Simulation summary

Mo2C (space group Pbcn), (010) face, 9.1 Å slab / MACE-MPA-0 (machine-learned potential) / surface energy 2.95 J/m2
Ir2TiWO8 (space group Immm), (001) face, 9.8 Å slab / DFT-PBEsol / surface energy 0.97 J/m2
K2NaCoF6 (space group F-43m) / SevenNet-0 (machine-learned potential) / highest zone-centre vibration of the computed cell 450.3 cm⁻¹
FeNi, (101) film, thickness ≈ 10 Å, indexed as {111} in the underlying cubic cell, Al substituted for the outermost Fe / DFT-r2SCAN / magnetic moment 1.12 μB/atom
HfTiGe2 (space group Amm2), (010) surface, 7.5 Å film / PET-OMat-S (machine-learned potential) / surface energy 1.48 J/m2
tetragonal TiBaO3, neutral Vac_Ba defect, periodic cell with 40 atoms / r2SCANh (remark: doubtful) / net spin moment of the cell 2 μB
YSeH (space group P-6m2), Zr substituting for Y, under +0.5% of biaxial strain in the (0001) plane (on the ordered crystal's own axes), 1 in 8 / DFT-PBE (remark: doubtful) / net spin moment of the cell 0.242 μB / largest spin moment on one atom 0.077 μB
hexagonal TaSi2 / PET-OMAD-S (machine-learned potential) / volume 14.3 Å³/atom [lab value: volume 14.47 Å³/atom (diffraction)]